DFT results

crystal; symmetry; case; functional; remark; atomic volume [Å³ per atom]; measured
Ga6MoNb; P4/mmm; -; r2SCAN; -; 15.4; -
Sc2GeO5; C2/c; +2% axial strain in the [010] direction; rigid-ion Morse (force field); -; 12.8; unstrained Sc2GeO5 (C2/c): volume = 12.69 Å³/atom (diffraction)
TaAlSn2O6; R-3; -; r²SCAN+rVV10; -; 15.2; -
Ge2STe; R3m; +1.5% (0001) biaxial strain; r2SCAN; -; 24.6; -
FeNi2Ga; P4/mmm; -; r2SCAN; doubtful; 11.7; -
GaAlPd2Mg6; Pmm2; +0.5% axial strain in the [010] direction; HSE06; -; 19.3; -
MnCo2Ir2ZnGa2; P4mm; -; HISS; doubtful; 13.7; -
Pb3MgSe4; P-43m; -; WC; -; 35.4; -
GeSn3S7Se; R3m; -; r2SCAN; -; 23.2; -
V2CSb; P63/mmc; -; OFR2; -; 13.4; -
MgHfNbC; P2/m; -; optB88-vdW; -; 17.1; -
β1-AlCu3; -; -0.5% axial strain in the [111] direction; LDA; -; 11.6; -
Cr2B3; Cmcm; -0.5% axial strain in the [010] direction; r2SCAN; -; 7.7; unstrained Cr2B3 (Cmcm): volume = 8.10 Å³/atom (diffraction)
VTaGe; Imma; -1.6% axial strain in the [100] direction; PET-OMat-S (machine-learned potential); -; 15.2; -
Rh4AuMg3; P4/mmm; -; PBEsol; -; 14.8; -
Nb2LaKO6; I-42m; -; LAK; -; 13.4; -
Ag2Au; Immm; -; optB88-vdW; -; 17.7; -
inverse Heusler CoFe2Ge; -; +2% axial strain in the [001] direction; PET-OMat-S (machine-learned potential); -; 11.7; -
HgPbSe2; C2/m; -; MACE-MPA-0 (machine-learned potential); -; 27.1; -
TaZrK2O6; Fm-3m; +1.5% (001) biaxial strain; LDA; -; 13.5; -
VNb2TaO10; Cm; under 8 GPa pressure; MS2; -; 11.9; -
Bi2SrSe6; P-31m; -; r2SCAN; -; 31.8; -
Cu4Y2As5; I4/mmm; -0.8% axial strain in the [110] direction; PBEsol; -; 17.2; -
Hf2Ge; I4/mcm; -3% axial strain in the [110] direction; r2SCAN; -; 18.9; -
C14H20CuF12N2O2; P2/c; under 1.5 GPa pressure; r²SCAN+D3(BJ)-ATM; -; 8.6; C14H20CuF12N2O2 (P2/c) at ambient pressure: volume = 10.31 Å³/atom (295 K, diffraction)
Ti2Mo5Co; Pmmm; +2% uniaxial strain along [100]; PBEsol; -; 14.8; -
CsAsF4; C2; -; LDA; doubtful: it relaxed to a cell whose proportions differ from the given one's by over 8%; 18.8; CsAsF4 (P21): volume = 21.10 Å³/atom (diffraction)
Mo3GeSi5; I4mm; +2% (110) biaxial strain; PET-OMAD-S (machine-learned potential); -; 14.0; -
Mg5FeY3; P-62m; -; SevenNet-l3i5 (machine-learned potential); "not the ground state; doubtful: it relaxed to a cell whose proportions differ from the given one's by over 8%"; 24.1; -
InSbSeTe2; R3m; at 2 GPa; PET-OMAD-S+D3(BJ) (machine-learned potential); -; 26.2; -
NiCo6Ti5; Immm; under 4.5 GPa pressure; PET-MAD-S 1.6 (machine-learned potential); -; 12.0; -
TiGa7; Fm-3m; -1% biaxial strain in the (001) plane; MACE-MPA-0 (machine-learned potential); -; 16.9; -